Simulation summary

Ga2Al2N2PAs (Amm2), Amm2 ordered phase, 50% dissimilar pairs | LDA | calculated band gap Eg 0.00 eV
LaYAl2O6 (Imm2) | HSE06 | calculated band gap Eg 5.70 eV
Ti2BiKO6 (R3) | HSE06 | calculated band gap Eg 4.14 eV [measured: K0.5Bi0.5TiO3 (alloy, P4mm): optical gap = 3.01 eV (ceramic, direct-gap Tauc plot, UV-visible Tauc plot)]
SnTi2Se6 (P-31m) | LDA+SOC | calculated band gap Eg 0.00 eV
In3RbI4 (Cmmm) | vdW-DF3-opt1 | calculated band gap Eg 1.34 eV
CrLiRb2I6 (P-3m1), -2.25% equibiaxial strain in (0001), other strain components zero | HSE06 | calculated band gap Eg 1.82 eV
AlAuB4 (P6/mmm), at 9 GPa | HSE06 | calculated band gap Eg 0.00 eV
Mn6ZnSnN2 (P4/mmm), +3% uniaxial strain along [100] | r²SCAN | calculated band gap Eg 0.00 eV
NiTaTe5 (Cmcm) | r²SCAN | calculated band gap Eg 0.00 eV
TlBa2O3F (P4/nmm), same cell size and shape as Ba2InO3F | PBE0 | calculated band gap Eg 2.08 eV
MAX-phase GaTa2C, +2% equibiaxial strain in (0001), other strain components zero | PBEsol | calculated band gap Eg 0.00 eV
C24H15BiF6O8S8 (P-1) | PBEsol+D3(BJ) | calculated band gap Eg 0.36 eV
C9H5N (P-1), -0.75% (001) biaxial strain | r2SCAN+rVV10 | calculated band gap Eg 3.05 eV
Au2Al2SeS3 (C2) | r²SCAN | calculated band gap Eg 2.24 eV
InCuAu2 (I-4m2) | HISS | calculated band gap Eg 0.00 eV
CsScSe2O8 (P-3m1) | MS2 | calculated band gap Eg 4.20 eV
CdCu4Zr (F-43m) | r2SCAN-L | calculated band gap Eg 0.00 eV
B2AsBi (R3m), +2% [11-20] uniaxial strain | M08-HX | calculated band gap Eg 2.39 eV
VHf2S6 (R-3), +3% equibiaxial strain in (0001), other strain components zero | r2SCAN+D3(BJ) | calculated band gap Eg 0.00 eV
Ga2Au4FeMn (P4/mmm), same cell size and shape as MnFePt4Ga2 | PBEsol | calculated band gap Eg 0.00 eV
CdZnK6H10 (I-42m) | HSE06@PBE | calculated band gap Eg 4.68 eV
Ca2Ni4AgBi3 (P-4m2) | HISS | calculated band gap Eg 0.00 eV
Mo3Cr3Si2 (R-3) | r²SCAN | calculated band gap Eg 0.00 eV
Zr3GeO8 (I-42m), +0.8% [001] uniaxial strain | r²SCAN | calculated band gap Eg 4.60 eV
ilmenite-type ZnGeO3 (R-3) | N12-SX | calculated band gap Eg 4.64 eV
β-gallium(II) sulfide (P6_3/mmc), -1.5% [11-20] uniaxial strain | optB88-vdW | calculated band gap Eg 1.80 eV [measured: unstrained GaS (P63/mmc): band gap = 2.4 eV (approximate)]
In3CuP2Te2 (P-4m2) | vdW-DF3-opt1 | calculated band gap Eg 0.00 eV
germanium diselenide (Fdd2), -1.2% (100) biaxial strain | HSE06 | calculated band gap Eg 2.54 eV [measured: unstrained GeSe2 (P21/c): band gap = 2.74 eV (at an unstated temperature)]
CuAg9 (C2/m), at 16 GPa | optPBE-vdW | calculated band gap Eg 0.00 eV
C24H12Cl4N4O2S8 (P-1), at 1.5 GPa | HSE06+D3(BJ) | calculated band gap Eg 0.00 eV
bismuth trisulfide (Pccn) | PBEsol | calculated band gap Eg 1.14 eV [measured: Bi2S3 (orthorhombic, Pnma): band gap = 1.3 eV]
xenon difluoride (I4/mmm), at 8 GPa | B1WC | calculated band gap Eg 3.54 eV